DFT results

formula  symmetry  functional  result  experiment
RaNb2O3(PO4)2  R-3c  Boltzmann equation in r2SCAN  ratio of coherence conductivity κc to total lattice thermal conductivity κL at 300 K (BTE with the r2SCAN functional) 26.26 %; lattice thermal conductivity anisotropy κ_max/κ_min at 300 K (r2SCAN) 1.44; κ_lat along the lowest-conductivity axis (T = 300 K, r²SCAN) 1.25 W m⁻¹ K⁻¹; average frequency-normalised phonon broadening at 300 K at the r2SCAN level 3.4 %; direction-averaged lattice contribution to the thermal conductivity at 300 K from Boltzmann transport theory at the r2SCAN level 1.62 W m⁻¹ K⁻¹  -
cubic CdO2  Pa-3  Boltzmann equation in r2SCAN  ratio of coherence conductivity κc to total lattice thermal conductivity κL at 300 K (BTE with the r2SCAN functional) 3.00 %; ratio of maximum to minimum directional lattice thermal conductivity at 300 K from the Boltzmann transport equation with the r2SCAN functional 1.00; smallest eigenvalue of the κL tensor at 300 K (r2SCAN-BTE) 9.78 W m⁻¹ K⁻¹; average phonon linewidth-to-frequency ratio at 300 K from the Boltzmann transport equation with r2SCAN 1.90 %; Tr(κL)/3 (r2SCAN, T = 300 K) 9.8 W m⁻¹ K⁻¹  -
CdP2  Pna21  Boltzmann equation in r2SCAN  ratio of coherence conductivity κc to total lattice thermal conductivity κL at 300 K (BTE with the r2SCAN functional) 0.56 %; ratio of maximum to minimum directional lattice thermal conductivity at 300 K from the Boltzmann transport equation with the r2SCAN functional 1.15; smallest eigenvalue of the κL tensor at 300 K (r2SCAN-BTE) 8.75 W m⁻¹ K⁻¹; average phonon linewidth-to-frequency ratio at 300 K from the Boltzmann transport equation with r2SCAN 1.06 %; Tr(κL)/3 (r2SCAN, T = 300 K) 9.2 W m⁻¹ K⁻¹  CdP2 (P43212): thermal conductivity = 15 W/(m K) (single crystal, 300 K)
Cu2ZnSnTeSe3  Cm  Boltzmann equation in r2SCAN  ratio of coherence conductivity κc to total lattice thermal conductivity κL at 300 K (BTE with the r2SCAN functional) 1.88 %; average frequency-normalised phonon broadening at 300 K at the r2SCAN level 2.3 %  -
La2GeP  Cmcm  Boltzmann equation in r2SCAN  ratio of coherence conductivity κc to total lattice thermal conductivity κL at 300 K (BTE with the r2SCAN functional) 2.03 %; average phonon linewidth-to-frequency ratio at 300 K from the Boltzmann transport equation with r2SCAN 1.88 %  -
BaSiTeO6  P312  Boltzmann equation in r2SCAN  ratio of coherence conductivity κc to total lattice thermal conductivity κL at 300 K (BTE with the r2SCAN functional) 1.89 %; ratio of maximum to minimum directional lattice thermal conductivity at 300 K from the Boltzmann transport equation with the r2SCAN functional 2.12; smallest eigenvalue of the κL tensor at 300 K (r2SCAN-BTE) 4.99 W m⁻¹ K⁻¹; average phonon linewidth-to-frequency ratio at 300 K from the Boltzmann transport equation with r2SCAN 1.02 %; Tr(κL)/3 (r2SCAN, T = 300 K) 8.7 W m⁻¹ K⁻¹  -
Bi2SeS2  R-3m  Boltzmann equation in r2SCAN+rVV10  ratio of coherence conductivity κc to total lattice thermal conductivity κL at 300 K (BTE with the r2SCAN functional) 6.01 %; ratio of maximum to minimum directional lattice thermal conductivity at 300 K from the Boltzmann transport equation with the r2SCAN functional 3.33; smallest eigenvalue of the κL tensor at 300 K (r2SCAN-BTE) 0.94 W m⁻¹ K⁻¹; average phonon linewidth-to-frequency ratio at 300 K from the Boltzmann transport equation with r2SCAN 3.50 %; direction-averaged lattice contribution to the thermal conductivity at 300 K from Boltzmann transport theory at the r2SCAN level 2.39 W m⁻¹ K⁻¹  Bi2SeS2 (Pnma): thermal conductivity = 0.72 W/(m K) (polycrystal, 98% dense, 295 K, less the electrons' part, laser flash)
BaLaCuS3  Pnma  Boltzmann equation in r2SCAN  ratio of coherence conductivity κc to total lattice thermal conductivity κL at 300 K (BTE with the r2SCAN functional) 11.86 %; ratio of maximum to minimum directional lattice thermal conductivity at 300 K from the Boltzmann transport equation with the r2SCAN functional 1.33; smallest eigenvalue of the κL tensor at 300 K (r2SCAN-BTE) 1.68 W m⁻¹ K⁻¹; average phonon linewidth-to-frequency ratio at 300 K from the Boltzmann transport equation with r2SCAN 3.69 %; direction-averaged lattice contribution to the thermal conductivity at 300 K from Boltzmann transport theory at the r2SCAN level 1.89 W m⁻¹ K⁻¹  -